{"compound": "Ba7Ca8Ni(O2)16", "space_group": "P1, No. 1", "method": "PBE0", "theoretical E_g [eV]": 3.95}
{"compound": "Zn4GeTe5", "space_group": "Imm2, No. 44", "method": "HSE06", "theoretical E_g [eV]": 1.66}
{"compound": "Ag4Zn4Sn3O12", "space_group": "P3m1, No. 156", "method": "HSE06", "theoretical E_g [eV]": 1.78}
{"compound": "Mo17TcS36", "space_group": "Amm2, No. 38", "method": "HSE06+D3", "theoretical E_g [eV]": 0.64}
{"compound": "Y2ZnMn4Te4O24", "space_group": "P-1, No. 2", "method": "r²SCAN+U", "theoretical E_g [eV]": 2.57}
{"compound": "CaAl2O4", "space_group": "P21/m, No. 11", "method": "HSE06", "theoretical E_g [eV]": 6.91}
{"compound": "ThW6S8", "space_group": "R-3", "method": "r2SCAN", "theoretical E_g [eV]": 1.01}
{"compound": "LiAg3PbTiO6", "space_group": "C2", "method": "HSE06", "theoretical E_g [eV]": 2.16}
{"compound": "Bi2Nb4O13", "space_group": "Cmc21", "method": "HSE06", "theoretical E_g [eV]": 3.46}
{"compound": "Sr4SnO6", "space_group": "R-3c", "method": "HSE06", "theoretical E_g [eV]": 4.77}
{"compound": "Bi7AlGeSi7O28", "space_group": "P1", "method": "B3LYP", "theoretical E_g [eV]": 4.50}
{"compound": "Hf3WOs2N", "space_group": "Fd-3m, No. 227", "method": "r2SCAN", "theoretical E_g [eV]": 0.00}
{"compound": "NaLi2CaAlSiN4", "space_group": "Pc", "method": "DD-r²SCANH", "theoretical E_g [eV]": 5.62}
{"compound": "Ba12HgPt5O18", "space_group": "C2/m, No. 12", "system": "spin-unpolarized", "method": "HSE06", "theoretical E_g [eV]": 1.21}
{"compound": "Sr12BiTa7O32", "space_group": "P1", "method": "HSE06", "theoretical E_g [eV]": 3.63}
{"compound": "Rb2PtSnSe4", "space_group": "I4/mcm, No. 140", "method": "HSE06", "theoretical E_g [eV]": 2.44}
{"compound": "rutile MgF2", "space_group": "P42/mnm, No. 136", "lab value": "band gap 12.4 eV (reflectance)", "method": "HSE06", "theoretical E_g [eV]": 9.54}
{"compound": "BaBiCl5", "space_group": "C2/c, No. 15", "method": "HSEsol", "theoretical E_g [eV]": 3.36}
{"compound": "CuNbO3", "space_group": "R3c, No. 161", "lab value": "CuNbO3 (monoclinic, C2/m): band gap 2.0 eV", "method": "HSE06", "theoretical E_g [eV]": 1.80}
{"compound": "ordered Hf0.5Zr0.5Se1.5S0.5", "space_group": "P3m1, No. 156", "system": "start: r²SCAN", "method": "GW (G0W0 from r²SCAN)", "theoretical E_g [eV]": 1.42}
{"compound": "IrBiSb", "space_group": "P21/c, No. 14", "method": "HSE06", "theoretical E_g [eV]": 0.23}
{"compound": "CaNi6InN2", "space_group": "Fm-3m, No. 225", "method": "r2SCAN", "theoretical E_g [eV]": 0.00}
{"compound": "Hf11MoN16", "space_group": "P2, No. 3", "method": "HSEsol", "theoretical E_g [eV]": 0.84}
{"compound": "GaAlTiO5", "space_group": "Pnma, No. 62", "method": "HSE06", "theoretical E_g [eV]": 5.81}
{"compound": "Li2MgSnSe4", "space_group": "P2/m, No. 10", "lab value": "Li2MgSnSe4 (orthorhombic diamond-like, Pmn21): band gap 2.62 eV (powder, 300 K, UV-vis-NIR diffuse reflectance)", "method": "HSE06", "theoretical E_g [eV]": 0.50}
{"compound": "Sr3Po2Br2", "space_group": "R-3m, No. 166", "method": "HSE06", "theoretical E_g [eV]": 2.84}
{"compound": "LaTa2O5N", "space_group": "Pnma, No. 62", "method": "r2SCAN", "theoretical E_g [eV]": 2.60}
{"compound": "TlAlS2", "space_group": "C2/c, No. 15", "method": "r²SCAN+rVV10", "theoretical E_g [eV]": 2.17}
{"compound": "ordered Na0.5Li0.5CaLuSiO4F2", "space_group": "I41/acd, No. 142", "method": "HSE06", "theoretical E_g [eV]": 6.48}
{"compound": "Cs4Rb6K4Si4Te3F24", "space_group": "R-3m", "method": "HSE06", "theoretical E_g [eV]": 2.95}
{"compound": "In3GaN4", "space_group": "Pmn21", "method": "QSGW", "theoretical E_g [eV]": 1.76}
{"compound": "Ag3Ge5P6", "space_group": "I-43m", "lab value": "band gap 0.76 eV (single crystal, p-type)", "method": "DD-RSH-CAM with spin-orbit coupling", "theoretical E_g [eV]": 0.84}